At the r2SCAN level, FeB-type TiSi [Pnma] shows a mean atomic volume of 15 Å3/atom. According to PBE+D3(BJ), HfTaSi2O8 [C2/m] has a mean atomic volume of 12 Å3/atom. At the PET-MAD-S 1.6 (machine-learned potential) level, TiMoSi2 [Pmc21, No. 26] (+2.25% biaxial strain in the (100) plane) shows a mean atomic volume of 14 Å3/atom. At the PBE level, ZrCoP [P-62m, No. 189] shows a mean atomic volume of 14 Å3/atom. According to PBEsol, TiMoCo4 [F-43m] has a mean atomic volume of 12 Å3/atom. At the PBEsol level, Hf5TiC2N4 [P-3m1, No. 164] shows a mean atomic volume of 11 Å3/atom. At the PBEsol level, HfZr2TiN4 [Pmm2, No. 25] shows a mean atomic volume of 11 Å3/atom. At the r2SCAN level, Cs2LiInCl6 [R-3m, No. 166] (-1.6% biaxial strain in the (0001) plane) shows a mean atomic volume of 28 Å3/atom. As measured, unstrained Cs2LiInCl6 (R-3m) has a volume of 28.02 Å³/atom (diffraction). According to r2SCAN+rVV10, AlTaO4 [Pc] has a mean atomic volume of 10 Å3/atom. As measured, AlTaO4 (C2/m) has a volume of 11.73 Å³/atom (diffraction). According to PBE, Mn2Ni5 [Immm, No. 71] has a mean atomic volume of 12 Å3/atom. At the PET-OMat-S (machine-learned potential) level, ZnAl2SiN4 [Pm, No. 6] shows a mean atomic volume of 11 Å3/atom. According to MACE-MPA-0 (machine-learned potential), HfZrC2 [R-3m, No. 166] has a mean atomic volume of 13 Å3/atom. According to PET-OMat-S (machine-learned potential), MoNbSi2 [R-3m, No. 166] has a mean atomic volume of 16 Å3/atom. According to PBE, Al7PAs6 [R3m, No. 160] (+1.2% uniaxial strain along [0001]) has a mean atomic volume of 23 Å3/atom. According to PET-OMat-S (machine-learned potential), V2SnGe [Pmmm, No. 47] has a mean atomic volume of 16 Å3/atom. According to PBE+U, Gd3Au4Zn7 [Immm, No. 71] has a mean atomic volume of 19 Å3/atom. According to r2SCAN, NaAuC2N2 [R-3] (-0.5% biaxial strain in the (0001) plane) has a mean atomic volume of 17 Å3/atom. According to PET-OMat-S (machine-learned potential), K2InCoF6 [Fm-3m, No. 225] has a mean atomic volume of 16 Å3/atom. At the PET-OMAD-S (machine-learned potential) level, Hf2TiNb3N6 [P3m1, No. 156] (+3% uniaxial strain along [11-20]) shows a mean atomic volume of 11 Å3/atom. According to PET-OMat-S (machine-learned potential), PtNi3Ge4 [Pm, No. 6] (-1% biaxial strain in the (100) plane) has a mean atomic volume of 14 Å3/atom. According to PET-OMat-S (machine-learned potential), CoZnO2 [R-3m] has a mean atomic volume of 10 Å3/atom. According to LDA, Zn2SeTe [P3m1, No. 156] (-0.75% biaxial strain in the (11-20) plane) has a mean atomic volume of 24 Å3/atom. According to Stillinger-Weber (force field), CdHg2Te3 [P3m1] has a mean atomic volume of 34 Å3/atom. At the r2SCAN level, AlSc4N5 [R-3m, No. 166] (+2% biaxial strain in the (0001) plane) shows a mean atomic volume of 11 Å3/atom.